Calculated properties

Task: estimate the HSE06 hybrid DFT result for ZnAl₂GeN₄ [I-42m].
Answer: computed minimum direct energy gap 4.23 eV and computed band gap including spin-orbit coupling 4.22 eV

Task: estimate the HSE06 hybrid DFT result for Fe9Ga7O24 [P1].
Answer: computed minimum direct energy gap 3.63 eV

Task: estimate the HSE06 hybrid DFT result for Ra₆Sr₇H₂₆ [C2/m].
Answer: computed minimum direct energy gap 2.94 eV

Task: estimate the HSE06 hybrid DFT result for dehydroxylated pyrophyllite (Al2Si4O11) [P-1].
Answer: computed minimum direct energy gap 6.11 eV

Q: What does r2SCAN+rVV10 give for AgZn₂GaSe₄ [I-42m]?
A: The computed minimum direct energy gap is 1.29 eV.

Task: estimate the HSE06 hybrid DFT result for double perovskite NaLa₂OsO₆.
Answer: computed minimum direct energy gap 2.60 eV, mass density 7.25 g/cm^3 and decomposition energy (negative if stable) -36 meV per atom

Q: What does HSE06 hybrid DFT give for Ca₂NI [P6₃/mmc]?
A: The computed minimum direct energy gap is 3.45 eV and the computed band gap including spin-orbit coupling is 3.23 eV.

Task: estimate the HSE06 hybrid DFT result for ordered Mg₀.₂₅Zn₀.₇₅S [P-43m].
Answer: computed minimum direct energy gap 3.62 eV
When Mg0.25Zn0.75S (alloy, P63mc) is measured, the band gap is 3.95 eV (film, 300 K, optical transmission).

Task: estimate the HSE06 hybrid DFT result for Rb₂VO₃ [Cmce].
Answer: computed minimum direct energy gap 2.80 eV, mass density 3.78 g/cm^3 and decomposition energy (negative if stable) 27 meV per atom

Q: What does r2SCANh give for Mg₂VN₃ [Cmc2₁]?
A: The computed minimum direct energy gap is 3.30 eV, the mass density is 3.29 g/cm^3 and the decomposition energy (negative if stable) is -108 meV per atom.

Task: estimate the HSE06 hybrid DFT result for CaB2C2 [I4/mcm].
Answer: computed minimum direct energy gap 1.66 eV, mass density 2.70 g/cm^3 and decomposition energy (negative if stable) -61 meV per atom

Q: What does HSE06 hybrid DFT give for Cs₂Li₂SiO₄ [P-1]?
A: The computed minimum direct energy gap is 5.68 eV and the computed band gap including spin-orbit coupling is 5.53 eV.

Q: What does HSE06 hybrid DFT give for calcite-type AlBO3 [R-3c]?
A: The computed minimum direct energy gap is 8.07 eV.

Q: What does HSE06 hybrid DFT give for sulphur (S) [Pnnm]?
A: The computed minimum direct energy gap is 3.26 eV.

Q: What does HSE06 hybrid DFT give for Mg₃Te₂S [P3m1]?
A: The computed minimum direct energy gap is 2.56 eV.

Task: estimate the HSE06 hybrid DFT result for CoScTe [F-43m].
Answer: computed minimum direct energy gap 1.71 eV

Q: What does HSE06 hybrid DFT give for NaCaAsO₄ [Cmcm]?
A: The computed minimum direct energy gap is 5.50 eV.

Task: estimate the r2SCAN+U result for Pb₃Fe₂F₁₂ [P-1].
Answer: computed minimum direct energy gap 3.40 eV

Task: estimate the HSE06 hybrid DFT result for Ca₂SnCl₆ [P-31m].
Answer: computed minimum direct energy gap 4.47 eV

Q: What does HSE06 hybrid DFT give for InGeTe₃ [P-31m]?
A: The computed minimum direct energy gap is 1.30 eV.

Task: estimate the HSE06 hybrid DFT result for MgCdZn₂Se₄ [I-42m].
Answer: computed minimum direct energy gap 2.38 eV

Q: What does HSE06 hybrid DFT give for ThCr2Si2-type BaCu₂S₂?
A: The computed minimum direct energy gap is 1.44 eV and the computed band gap including spin-orbit coupling is 1.44 eV.
In the lab, BaCu2S2 (phase not stated) shows a band gap of 2.3 eV. In the lab, BaCu2S2 (α, Pnma) shows a band gap of 2.3 eV.

Q: What does HSE06 hybrid DFT give for Ag₂MnSiSe₄ [Pc]?
A: The computed minimum direct energy gap is 2.30 eV, the mass density is 5.05 g/cm^3 and the decomposition energy (negative if stable) is -9 meV per atom.

Task: estimate the r2SCAN+rVV10 result for Ag2HgSnSe2S2 [C2].
Answer: computed minimum direct energy gap 0.20 eV

Task: estimate the HSE06 hybrid DFT result for NbVO5 [Pnma].
Answer: computed minimum direct energy gap 3.31 eV and computed band gap including spin-orbit coupling 3.26 eV

Q: What does HSE06 hybrid DFT give for SnF₃ [Fm-3m]?
A: The computed minimum direct energy gap is 4.70 eV.

Q: What does HSE06+D3 give for AgZnInSe3 [Cm]?
A: The computed minimum direct energy gap is 1.02 eV, the computed band gap including spin-orbit coupling is 1.00 eV, the mass density is 5.76 g/cm^3 and the decomposition energy (negative if stable) is 17 meV per atom.

Task: estimate the HSE06 hybrid DFT result for K₂Mg₃F₈ [C2/m].
Answer: computed minimum direct energy gap 8.84 eV

Q: What does HSE06 hybrid DFT give for ordered MgSe₀.₅S₀.₅ [P-4m2]?
A: The computed minimum direct energy gap is 3.86 eV and the computed band gap including spin-orbit coupling is 3.75 eV.

Task: estimate the r2SCAN+U result for NiAsO₃ [P1].
Answer: computed minimum direct energy gap 2.60 eV

Task: estimate the HSE06 hybrid DFT result for K2TeBr4 [I4/mmm].
Answer: computed minimum direct energy gap 2.69 eV

Q: What does r2SCAN+U give for Rb₂MnF₅ [P4/mmm]?
A: The computed minimum direct energy gap is 2.28 eV.